Simulation summary

YScAl4N6 (Cm), O substituting for N (site 2 of 4), 1 in 18 by DFT-PBE → computed widest gap near the Fermi level 2.360 eV, computed gap between filled and empty levels 0.000 eV
Cs₂IBr (I4/mmm), (001) biaxial strain, ε∥ = -0.8% by HSE06@PBE → computed widest gap near the Fermi level 5.324 eV, computed gap between filled and empty levels 5.324 eV
SiC (Cmc2₁), N-for-C substitution (N_{C}) (site 1 of 2), 25% N-doped, under -1% (101̄0) epitaxial strain by DFT-PBE → computed widest gap near the Fermi level 1.531 eV, computed gap between filled and empty levels 0.000 eV [experiment: undoped SiC (6H, P63mc): band gap 2.9 eV (298 K)]
Li4PbSe2I2 (P4/mmm), neutral Se vacancy, 36-atom cell by DFT-PBE (remark: doubtful: the moment doesn't fit the electron count, so bands are partly filled on this k-mesh) → computed widest gap near the Fermi level 0.997 eV, computed gap between filled and empty levels 0.000 eV
Al₂B₃N₅ (C2) by PBE0@PBE → computed widest gap near the Fermi level 5.237 eV, computed gap between filled and empty levels 5.237 eV
Y₄AsO₄Cl (P2/m) by DFT-HSE06 → computed widest gap near the Fermi level 1.782 eV, computed gap between filled and empty levels 1.782 eV
PbFCl-type CaFCl, neutral vacancy on the Ca sublattice (V_{Ca}), 48 atoms/cell by DFT-HSE06 → computed widest gap near the Fermi level 7.002 eV, computed gap between filled and empty levels 0.117 eV, net spin moment of the cell 2 μB, largest spin moment on one atom 0.281 μB
RbSO₂F (P2₁/m), H-for-O substitution (H_{O}), 25% H doping by DFT-HSE06 (remark: doubtful) → computed widest gap near the Fermi level 1.813 eV, net spin moment of the cell 0.333 μB, largest spin moment on one atom 0.080 μB
Li₃SrGaTe₄ (P4̄3m), neutral Ga antisite on the Te site (Ga_{Te}), 36 atoms/cell by HSE06+D3(BJ) (remark: doubtful) → computed widest gap near the Fermi level 0.914 eV, net spin moment of the cell 1 μB
Al₃InSb₄ (P4̄3m) by HSE06@PBE → computed widest gap near the Fermi level 1.506 eV, computed gap between filled and empty levels 1.506 eV
Ge₃Si₃N₈ (R3) by PBE+D3(BJ) → computed widest gap near the Fermi level 2.728 eV, computed gap between filled and empty levels 2.728 eV
ZrSiC₂ (P3m1), Hf-for-Zr substitution (Hf_{Zr}) (site 1 of 2), 1 of 8 replaced by DFT-PBEsol → computed widest gap near the Fermi level 0.733 eV, computed gap between filled and empty levels 0.733 eV
W2SSe3 (P3m1), neutral S-on-Se antisite (site 2 of 3), 24-atom cell by PBE0@PBE → computed widest gap near the Fermi level 2.085 eV, computed gap between filled and empty levels 2.085 eV
tetragonal SrTiO₃ (I4/mcm) by PBE+U → computed widest gap near the Fermi level 2.425 eV, computed gap between filled and empty levels 2.425 eV [experiment: band gap 3.22 eV (perovskite, single crystal, 8 K, photoluminescence)]
GaLuO₃ (Cm) by HSE06@PBE → computed widest gap near the Fermi level 3.726 eV, computed gap between filled and empty levels 3.726 eV
Ga4TeSe3 (P3m1), neutral Te vacancy, 32-atom cell by PBE0@PBE → computed widest gap near the Fermi level 1.136 eV, computed gap between filled and empty levels 1.136 eV
BAlP₂ (P4̄m2) by DFT-r2SCAN (remark: doubtful: the k-points may have missed a band edge, or a crossing of bands) → computed widest gap near the Fermi level 0.951 eV, computed gap between filled and empty levels 0.951 eV
MgCdZnO3 (P21/m), neutral O interstitial, 24-atom cell by HSE06@PBE → computed widest gap near the Fermi level 2.726 eV, computed gap between filled and empty levels 2.726 eV
Pb₃ZrTi₂O₉ (Pmm2), F-for-O substitution (F_{O}) (site 2 of 6), 1 of 18 replaced by DFT-PBEsol (remark: doubtful: the moment doesn't fit the electron count, so bands are partly filled on this k-mesh) → computed widest gap near the Fermi level 1.920 eV, computed gap between filled and empty levels 0.000 eV
GaAl₄As₃Sb₂ (Cm), Pb-for-Al substitution (Pb_{Al}) (next to 3 As and 1 Sb), 1 of 12 replaced by PBE+D3(BJ) → computed widest gap near the Fermi level 0.317 eV, computed gap between filled and empty levels 0.000 eV
half-Heusler ScNiSb by mBJ → computed widest gap near the Fermi level 0.267 eV, computed gap between filled and empty levels 0.267 eV [experiment: band gap 0.38 eV (Arrhenius fit of resistivity)]
Tl3AsSe3 (R3m), neutral As-on-Tl antisite, 28-atom cell by SCAN → computed widest gap near the Fermi level 0.558 eV, computed gap between filled and empty levels 0.189 eV [experiment: undoped Tl3AsSe3 (R3m): band gap 1.3 eV]
Al₇P₂As₅ (R3m), Sn-for-As substitution (Sn_{As}) (site 4 of 5), 1 of 15 replaced by DFT-PBEsol (remark: doubtful: the moment doesn't fit the electron count, so bands are partly filled on this k-mesh) → computed widest gap near the Fermi level 0.396 eV, computed gap between filled and empty levels 0.000 eV
GeSiO4 (Cmmm), under +1% of biaxial strain in the (001) plane ({001} on the underlying tetragonal axes) by DFT-PBE → computed widest gap near the Fermi level 2.943 eV, computed gap between filled and empty levels 2.943 eV
YSc₂AlN₄ (Pmmm), O-for-N substitution (O_{N}) (next to 2 Al and 4 Sc), 1 of 16 replaced by DFT-PBE → computed widest gap near the Fermi level 0.234 eV, computed gap between filled and empty levels 0.000 eV
HfSnGe₂O₈ (Cmm2) by DFT (LDA) → computed widest gap near the Fermi level 1.596 eV, computed gap between filled and empty levels 1.596 eV
W₂S₂SeTe (P3m1) by HSE06@PBE → computed widest gap near the Fermi level 1.069 eV, computed gap between filled and empty levels 1.069 eV
NaReO₄ (C2/c), neutral vacancy on the Na sublattice (V_{Na}), 24 atoms/cell by DFT-PBEsol (remark: doubtful: it relaxed to a cell whose proportions differ from the given one's by over 8%) → computed widest gap near the Fermi level 3.501 eV, computed gap between filled and empty levels 0.000 eV
Mg₅ZnO₆ (C2/m), neutral vacancy on the Mg sublattice (V_{Mg}) (site 1 of 3), 24 atoms/cell by DFT-PBEsol → computed widest gap near the Fermi level 3.635 eV, computed gap between filled and empty levels 0.000 eV
SnSi₂Ge₃ (I4̄m2), Ga-for-Si substitution (Ga_{Si}), 25% Ga-doped, under +1% (001) epitaxial strain by MS2 → computed widest gap near the Fermi level 0.430 eV, computed gap between filled and empty levels 0.000 eV
Si₂N₂O (Cmc2₁), neutral vacancy on the N sublattice (V_{N}), 30 atoms/cell by DFT-PBEsol → computed widest gap near the Fermi level 1.892 eV, computed gap between filled and empty levels 0.653 eV
In₄AlP₄As (Cm), neutral P antisite on the In site (P_{In}) (site 4 of 4), 30 atoms/cell by DFT-HSE06 (remark: doubtful: the step to a band edge, which was taken from another method's bands, may not hold here) → computed widest gap near the Fermi level 0.627 eV, computed gap between filled and empty levels 0.627 eV